Within HSE06@PBE, tetragonal HfO$_2$ (P = 5 GPa) is found to have a theoretical band gap of 6.46 eV. Experimentally, HfO2 (phase not stated) at ambient pressure has a band gap of 5.9 eV.

Cd$_3$MgSe$_4$ (space group Cmmm, #65) was studied in GGA-PBEsol, where its density equals 6.414 g/cm³, its mean distance to the nearest neighbour equals 2.783 Å, its lattice constant a equals 7.912 Å, its lattice constant b equals 11.20 Å, its lattice constant c equals 3.959 Å and its mean distance from the Mg site to its 2 nearest neighbours equals 2.766 Å.

NbFeSb (space group F$\bar{4}$3m, #216) was studied in GGA-PBEsol, where its Poisson's ratio (Hill average) equals 0.295, its longitudinal speed of sound in a polycrystal equals 5.844 km/s, its transverse speed of sound in a polycrystal equals 3.149 km/s and its elastic Debye temperature equals 407.0 K. Experiment gives it a Debye temperature of 375 K (polycrystal, calorimetric, C/T vs T² fit below 11 K).

HfVMoC$_2$ (space group R3m, #160) was studied in GGA-PBE (remark: doubtful), where its density of states within about 0.2 eV of the Fermi level equals 0.328 states/eV per atom.

Lu$_3$Pt$_2$PdBi$_3$ (space group Imm2, #44) was studied in GGA-PBEsol, where its theoretical band gap equals 0.00 eV.

An atomically thin sheet of ordered AlTe0.25Se0.25S0.5 was studied in WC (remark: doubtful), where its ionization potential equals 5.14 eV.

Within PET-MAD-S 1.6 (machine-learned potential), fluorite CdF2 (space group Fm-3m) (remark: without LO-TO splitting) is found to have a highest zone-center phonon of 310 cm-1. As measured, it has a highest zone-centre phonon of 315 cm⁻¹ (300 K, Raman scattering).

Within GFN1-xTB (tight binding), Al$_4$PAs$_3$ (space group Cm, #8) is found to have a lowest optical phonon at the zone centre (negative if imaginary) of 49.36 cm⁻¹.

WMoN$_2$ (space group Pmc2$_1$, #26) (ε$_{biax}$ = +3% in the (100) plane) was studied in SevenNet-l3i5 (machine-learned potential), where its energy relative to the unstrained cell equals 36.94 meV/atom and its mean in-plane stress, positive in tension equals 19.15 GPa.

Si4C3Ge (space group P63mc) (-4.5% uniaxial strain along [0001], other dimensions held) was studied in GGA-PBEsol, where its energy relative to the unstrained cell equals 35.02 meV/atom and its uniaxial stress, positive in tension equals -20.12 GPa.

ilmenite-type ZnGeO$_3$ (space group R$\bar{3}$, #148) (under uniaxial strain of +1% in the [1$\bar{1}$00] direction) was studied in rigid-ion Morse (force field), where its energy relative to the unstrained cell equals 0.891 meV/atom and its uniaxial stress, positive in tension equals 2.927 GPa.

Within SevenNet-0 (machine-learned potential), Na$_2$H$_3$CO$_4$F (space group P2$_1$/m, #11) (ε$_{biax}$ = +2% in the (010) plane) is found to have an energy relative to the unstrained cell of 2.292 meV/atom and a mean in-plane stress, positive in tension of 1.711 GPa.

Within GGA-PBEsol, L10 FePd (moments aligned ferromagnetically) is found to have a magnetic moment of 1.62 μB/atom. Experiment gives FePd (alloy, Fm-3m) a saturation moment per atom of 1.685 μB (magnetic induction).

scheelite LaNbO$_4$ was studied in HSE06@PBE, where its theoretical band gap equals 6.18 eV. In experiments on LaNbO4 (monoclinic fergusonite, C2/c), the band gap is 4.35 eV (powder, UV-vis diffuse reflectance).

CdPb4Se5 (space group I-4m2) was studied in GFN1-xTB (tight binding), where its lowest optical phonon at the zone centre (negative if imaginary) equals -32.63 cm⁻¹.

Within PET-OMat-S (machine-learned potential), S (space group P3$_1$21, #152) is found to have a shear modulus (Hill average) of 3.87 GPa, a Young's modulus (Hill average) of 9.57 GPa, an elastic constant C11 of 3.08 GPa, an elastic constant C12 of 0.88 GPa, an elastic constant C13 of -0.33 GPa and an elastic constant C33 of 85.09 GPa. As measured, S (Fddd) has a Young's modulus of 19.5 GPa. As measured, S (orthorhombic, Fddd) has a shear modulus of 5.3 GPa (single crystal, 298 K, isotropic average).

Within MACE-MPA-0+D3(BJ) (machine-learned potential), InAl$_2$P$_3$ (space group P3m1, #156) (P = 2 GPa) is found to have a volume of 21.5 Å³/atom.

Within PBE+D3(BJ), Mo$_4$Se$_5$Te$_3$ (space group P3m1, #156) (ε$_{biax}$ = +3.6% in the (0001) plane) is found to have a theoretical band gap of 0.00 eV.

Within LDA, YAl2N3 (space group P-3m1) is found to have a formation energy of -1.50 eV/atom.

Within PET-MAD-S 1.6+D3(BJ) (machine-learned potential), tetradymite-type Sb$_2$SeTe$_2$ (under uniaxial strain of +1.5% in the [11$\bar{2}$0] direction) is found to have a volume of 31.2 Å³/atom. When unstrained Sb2SeTe2 (R-3m) is measured, the volume is 30.32 Å³/atom (302 K, diffraction).

In$_2$O$_3$ (space group P3$_1$21, #152) was studied in HSE06@PBE, where its theoretical band gap equals 1.51 eV. In experiments on In2O3 (cubic, Ia-3), the band gap is 2.8 eV.

Within PET-MAD-S 1.6 (machine-learned potential), KI (space group Fm-3m) (-1.5% uniaxial strain along [110]) is found to have an energy relative to the unstrained cell of 0.415 meV/atom and a uniaxial stress, positive in tension of -0.203 GPa.

Within GW (G0W0 from PBE), Al$_2$SbAs (space group P$\bar{4}$m2, #115) is found to have a theoretical smallest direct gap of 1.367 eV.

Within r²SCAN, TiWAl$_6$ (space group P4/mmm, #123) is found to have a formation energy of -0.32 eV/atom.

TaNb2N3 (space group P-6m2) (+0.75% biaxial strain in the (0001) plane) was studied in LDA, where its density of states within about 0.2 eV of the Fermi level equals 0.107 states/eV per atom, its energy relative to the unstrained cell equals 2.911 meV/atom and its mean in-plane stress, positive in tension equals 5.893 GPa.

Within GFN1-xTB (tight binding), Mo3WS8 (space group Imm2) (+1% uniaxial strain along [100]) (remark: doubtful: it relaxed to a cell whose proportions differ from the given one's by over 8%) is found to have a hole mass (harmonic mean over directions) of 0.922 m_e, an energy relative to the unstrained cell of 0.814 meV/atom and a uniaxial stress, positive in tension of 1.467 GPa.

ScGe2SbTe5 (space group P3m1) (-2% biaxial strain in the (0001) plane) was studied in LDA, where its volume equals 27.1 Å³/atom.

In$_2$GaAs$_3$ (space group I$\bar{4}$m2, #119) (ε$_{biax}$ = +2.4% in the (001) plane) was studied in GGA-PBEsol, where its energy relative to the unstrained cell equals 7.118 meV/atom and its mean in-plane stress, positive in tension equals 1.788 GPa.

Within LDA, anti-litharge CuI (under uniaxial strain of -1% in the [110] direction) (remark: without LO-TO splitting) is found to have a highest zone-center phonon of 182 cm-1. Experimentally, unstrained CuI (F-43m) has a highest zone-centre phonon of 133 cm⁻¹ (single crystal, 80 K, Raman).

fcc Pt was studied in GGA-PBEsol, where its density of states within about 0.2 eV of the Fermi level equals 1.876 states/eV per atom and its mean Fermi velocity equals 4.091 10⁵ m/s.

Cu$_2$PbGeS$_4$ (space group I$\bar{4}$, #82) (ε$_{biax}$ = -1.2% in the (001) plane) was studied in r²SCAN, where its strain normal to the (001) plane equals 1.631 %.

HfZrC$_2$ (space group R$\bar{3}$m, #166) was studied in PET-MAD-S 1.6 (machine-learned potential), where its volume equals 12.8 Å³/atom.